Formula & Symmetry & Case & Theory & Remark & Result & observed \\
\hline
hydroxylated monoclinic HfO2(-111), with 2.3 terminal OH and 2.3 bridging OH per nm² & - & gain peak (mostly the O-H stretch of hydrogen-bonded OH bonded to two Hf) in the infrared difference spectrum (after less before, reacting groups only, field normal to the surface, 20 cm-1 line width) of the step O-H* + SiMe3(NMe2) → O-SiMe3* + HNMe2, 1.3 nm² cell & r2SCAN+rVV10 & not checked against measurements; the product may have lower forms & infrared intensity gained (per cell, as that of one line of the same height) 23 km/mol & - \\
gaseous RuO3 & - & name: ruthenium trioxide & B2GP-PLYP-D3(BJ)//ωB97X-D3(BJ) & not checked against measurements; the double hybrid and the other functionals disagree; spin-contaminated & adiabatic ionization energy 12.92 eV; anion vertical detachment energy 2.29 eV & - \\
H_i in the interfacial region of SiO2 on Si(111) & - & depth 2.5 Å in Si (interface 2), bonded to 2 Si in charge state +1 and to 1 Si in charge state -1 & r²SCAN & one site in one model; a metastable level in HSE06; the same calculation in HSE06 missed its lab check & transition level above valence band of Si (+1/0) 0.58 eV; transition level above valence band of Si (0/-1) 0.53 eV & - \\
TiAl3 & I4/mmm, #139 & titanium-on-aluminum-site plus aluminum monovacancy pair, Strukturbericht D0_22 & r²SCAN & not checked against measurements; its lowest form is Ti vacancy plus 2 × Ti on Al's site; uses lower magnetic states in which it wasn't relaxed & migration volume (along c) 5.8 Å³; Vineyard attempt frequency (along c) 14 THz; magnitude of the saddle's imaginary frequency (along c) 4.8 THz & - \\
amorphous Ta2O5 surface with an OH density of 4.7 nm⁻² & - & reaction O-H* + HfCl4 → O-HfCl3* + HCl at a full inhibitor layer of butanethiol (bound by BuSH + OH* → C4H9S* + H2O; 3.1 per nm²), supercell area of 1.27 nm² & rev-vdW-DF2//r2SCAN+rVV10 & not checked against measurements; an unconfirmed saddle; one patch of a glass that a learned potential made; the slab has a lower form & transition-state energy (relative to the separated reactants) -0.45 eV; activation barrier (from the adsorbed state) 0.72 eV; shift of the transition-state energy by the inhibitor (inhibited less uninhibited surface, each at its best site) 0.69 eV & - \\
gas-phase dissociation GeF4(NCMe)⁻ (in loosely held pieces) → GeF4⁻ + MeCN & - & NCMe: acetonitrile & ωB97M-V//ωB97X-D3(BJ) & not checked against measurements & dissociation energy at 0 K 0.57 eV & - \\
4H-SiC & P6_3mc, #186 & Ti on the Si site, Wyckoff 2a site with 4 C neighbours, mean distance 1.88 Å, chemical potentials set to the elemental phases & r2SCAN with HSE06 band edges & not checked against measurements & formation energy with Fermi level in mid gap 0.91 eV; most stable charge with Fermi level in mid gap 0.00 e & - \\
bond scission of adsorbed MoO2F that gives MoO2* and F* on molybdenum (110) & - & - & rev-vdW-DF2 & - & Mo-F distance in the transition state (breaking bond) 2.57 Å; magnitude of the transition state's imaginary frequency (rigid slab) 154 cm-1; net Bader charge on the adsorbate in the transition state -2.26 e; zero-point correction to the forward barrier -0.01 eV & - \\
gaseous MoCl2(OEt) & - & name: dichloro(ethoxo)molybdenum & ωB97M-V//ωB97X-D3(BJ) & not checked against measurements & vertical ionization energy 8.60 eV; adiabatic ionization energy 7.96 eV; vertical electron affinity 0.97 eV; adiabatic electron affinity 1.72 eV; anion vertical detachment energy 2.64 eV & - \\
gas-phase reaction SiCl(CH3)3 + SiF(OSiH3)3 → SiF(CH3)3 + SiCl(OSiH3)3 & - & second reactant: a molecular model of a fluoride; surface modeled: silica & transition-state theory with Eckart tunneling on PW6B95-D3(BJ)//ωB97X-D3(BJ) & not checked against measurements & log10 of the rate constant in cm³ molecule⁻¹ s⁻¹ (100 °C, high-pressure limit) -36.7; log10 of the rate constant in cm³ molecule⁻¹ s⁻¹ (200 °C, high-pressure limit) -32.3; log10 of the rate constant in cm³ molecule⁻¹ s⁻¹ (300 °C, high-pressure limit) -29.4; log10 of the rate constant in cm³ molecule⁻¹ s⁻¹ (400 °C, high-pressure limit) -27.3 & - \\
amorphous InGaZnO4 & - & O atom (bonded to 1 In and 2 Ga; to 1 In, 2 Ga and 1 Zn without the defect; 2.75 Å from the defect) at an O vacancy holding one H (charge +1; as H on metal; the missing O was bonded to 1 In, 1 Ga and 1 Zn; nearest metals Zn at 1.9 Å, Ga at 2.0 Å, In at 2.2 Å, Ga at 2.6 Å and Ga at 2.9 Å) & r²SCAN & not checked against measurements; a learned potential made the glass; without the cell's charged background, about 0.2 eV higher per unit of positive charge; with the core hole its sign may differ & initial-state O 1s binding-energy shift (relative to its element's mean in the defect-free film) 0.25 eV; initial-state O 1s binding-energy shift (relative to the same atom without the defect) 0.11 eV & - \\
TaBr5 + AlI3 → TaBr4I + AlBrI2 (gas-phase ligand exchange) & - & - & collision-limit rate theory on ωB97M-V//ωB97X-D3(BJ) & not checked against measurements; no saddle was found, and the real rate may be far lower & log10 of an upper bound on the rate constant in cm³ molecule⁻¹ s⁻¹ (100 °C, high-pressure limit) -9.9; log10 of an upper bound on the rate constant in cm³ molecule⁻¹ s⁻¹ (200 °C, high-pressure limit) -9.9; log10 of an upper bound on the rate constant in cm³ molecule⁻¹ s⁻¹ (300 °C, high-pressure limit) -9.8; log10 of an upper bound on the rate constant in cm³ molecule⁻¹ s⁻¹ (400 °C, high-pressure limit) -9.8 & - \\
rutile TiO2 with 1 Al_Ti and 1 H_i per 8-f.u. cell & - & most stable candidate in the search, (110) layer of P1 symmetry locked in plane to the MoO2 lattice & r2SCAN+rVV10 & not checked against measurements & mean bond length of Al 1.866 Å; shortest bond of Al 1.833 Å; effective coordination number of Al 5.2; largest displacement of Al from its ideal site 0.18 Å; mean bond length of Ti 1.918 Å; shortest bond of Ti 1.816 Å & - \\
the gas-phase dissociation HNO3 → NO2 + OH & - & parent molecule: nitric acid & ωB97M-V//ωB97X-D3(BJ) & not checked against measurements & bond dissociation energy at 0 K 2.10 eV & - \\
gas-phase dissociative electron attachment e⁻ + AlMe3(NMe3) → AlMe2(NMe3) + CH3⁻ & - & - & PBE0-D3(BJ)//ωB97X-D3(BJ) & not checked against measurements & thermochemical threshold energy at 0 K 3.59 eV & - \\
dried non-crystalline SiO2 featuring exposed, strained Si sites and free OH groups at an areal density of 1.4 nm⁻² & - & reaction B2H6 → B2H5* + H* (in which further bonds part too, opening one of the surface's Si-O bonds), 1.45 nm² surface unit cell, gas-phase pressure of 10 Pa & transition-state theory on ωB97M-V//r2SCAN+rVV10 & r2SCAN+rVV10 missed its lab check on sticking probabilities; one patch of a glass that a learned potential made; the slab has a lower form & Arrhenius activation energy of the reaction from the adsorbed state (250 °C) 0.69 eV; log10 of the rate constant of the reaction from the adsorbed state in s⁻¹ (250 °C) 4.5; log10 of the forward rate per site in s⁻¹, ignoring the reverse reaction (250 °C) -2.3 & - \\
bond scission of adsorbed HN(CH3)2 that gives CH3NHCH2* and H* on ruthenium (10-11) & - & - & optB88-vdW//rev-vdW-DF2 & the same calculation in rev-vdW-DF2 missed its lab check & activation barrier from the adsorbed reactant 0.64 eV; energy of the transition state relative to the gas-phase reactant -0.91 eV & - \\
ZrO2:Sr (Pca2₁, 6.25% cation-site substitution, 3.12% of O sites vacant for charge balance) & - & coherently strained (001) film, -2% biaxial, disorder represented by one Zr30Sr2O62 quasirandom cell, single ferroelectric domain, 1-axis long, 3-axis parallel to the fluorite-referenced polarization & GGA-PBEsol & not checked against measurements; functionals disagree widely & piezoelectric constant d33,f of a clamped film (along its normal) -2.86 pm/V & - \\
Al segregant at the N-terminated Ir(111)/TiN(111) coincidence interface & - & Γ = 1/1.02 atoms/nm², 16:13 interface supercell, twisted by 13.9°, TiN lattice strained 0.8% and 0.8% & r²SCAN & this method missed its lab check; an idealized interface, with no sites tried inside the TiN & Rice-Wang change in the work of separation per solute atom (negative if embrittling) (solute on the Ir fracture surface) 0.19 eV; change in the work of separation per area (solute on the Ir fracture surface) 0.03 J/m² & - \\
amorphous mixed oxide of indium, gallium and zinc in the atomic proportions 1:3:6 & - & O atom (bonded to 1 In and 2 Zn; to 1 In and 3 Zn without the defect; 3.92 Å from the defect) at an O vacancy (charge +2; the missing O was bonded to 1 In and 2 Zn; nearest metals In at 2.1 Å, Zn at 2.3 Å, Zn at 3.0 Å, Ga at 3.3 Å and Zn at 3.4 Å) & r²SCAN & such values missed their lab check; a learned potential made the glass & quadrupole coupling C_Q of ¹⁷O 4.85 MHz; field-gradient asymmetry η 0.75 & - \\
Pt7Cu & Fm-3m & - & r²SCAN & - & lattice constant a 7.8084 Å & a = 7.789 Å (diffraction) \\
H/Si(001)-(2×1) with ε∥ = −3.0% & - & reaction H* + H* → H2(g) (recombinative desorption) at the two atoms of one dimer (Si-H and Si-H), surface supercell of 2.22 nm² & RPBE//r2SCAN+rVV10 & r2SCAN+rVV10 missed its lab check on barriers & activation barrier 2.53 eV; reverse barrier (from the adsorbed products) 0.72 eV & - \\
gaseous Fe(acac) & - & name: (acetylacetonato)iron & B2GP-PLYP-D3(BJ)//ωB97X-D3(BJ) & not checked against measurements; a ground state's spin is unsure; not a one-electron transition, so may not be a spectrum's first strong band & vertical electron affinity 0.28 eV & - \\
CHCN(a) → CH(a) + CN(a) on the cobalt (0001) surface & - & - & optB88-vdW//rev-vdW-DF2 & not checked against measurements & reaction energy (each species adsorbed separately) -0.41 eV & - \\